Compound  Space group  Method  Remark  Calculated Eg [eV]  lab value
Rb₂AlH₄F  P4/mmm, No. 123  HSE06 hybrid DFT  -  2.95  -
SiAs₄S₈  F4̄3m, No. 216  HSE06 hybrid DFT  -  1.61  -
Mg₄TeSe₃  R3m, No. 160  HSE06 hybrid DFT  -  2.46  -
ZnBeTe₂  P4̄m2, No. 115  HSE06 hybrid DFT  -  2.53  -
AcSb  Fm3̄m, No. 225  HSE06 hybrid DFT  without spin-orbit coupling  0.14  -
HgCd4Te5  R3m  HSE06+D3  -  1.13  HgCd4Te5 (alloy, F-43m): band gap 1.05 eV (300 K, optical transmission)
HfTi3O8  P2/c  HSE06 hybrid DFT  -  4.48  -
YAG (yttrium aluminum garnet)  -  G0W0 with spin-orbit coupling  -  7.41  optical gap 6.4 eV (garnet, single crystal)
NaTl₂ScF₆  Fm3̄m, No. 225  HSE06 hybrid DFT  -  5.72  -
Mg₂TeSe  R3m, No. 160  HSE06 hybrid DFT  -  2.63  -
SiAs  R3m  HSE06 hybrid DFT  -  1.26  SiAs (C2/m): band gap 1.45 eV (powder, diffuse reflectance)
Ag₃AsSe₄  Pmn2₁, No. 31  DD-r²SCANH with spin-orbit coupling  -  0.83  -
HgInAsSe  P-4m2  r²SCAN+rVV10  -  0.00  -
rhodium monogermanide  Pnma, No. 62  DFT (PBEsol)  -  0.00  band gap 0 eV (B31 (MnP type), a metal, no gap)
Ag₂Ga₂SeS₃  C2, No. 5  HSE06 hybrid DFT  -  2.01  -
HfCoSi₃  Cmmm, No. 65  r2SCAN meta-GGA  -  0.00  -
Hf₂CS MAX phase  P6₃/mmc, No. 194  r2SCAN meta-GGA  -  0.00  -
lithium niobite (LiNbO₂)  -  HSE06 hybrid DFT  -  2.40  -
Na₂Sc₂Sb₂O  I4/mmm, No. 139  r2SCAN meta-GGA  without spin-orbit coupling  0.00  -
Ti3SnO8  Cmmm  HSE06 hybrid DFT  -  3.36  -
RhSnTe  P2₁/c, No. 14  r2SCAN meta-GGA  -  0.24  -
ilmenite-type calcium tin oxide  -  HSE06 hybrid DFT  -  4.80  band gap 4.4 eV (powder, optical absorption)
Mn3Ga2O8  C2/m  HSE06 hybrid DFT  -  2.25  -
Dy₃NiGaSe₇  P6₃, No. 173  HSE06 hybrid DFT  4f levels left out  2.22  -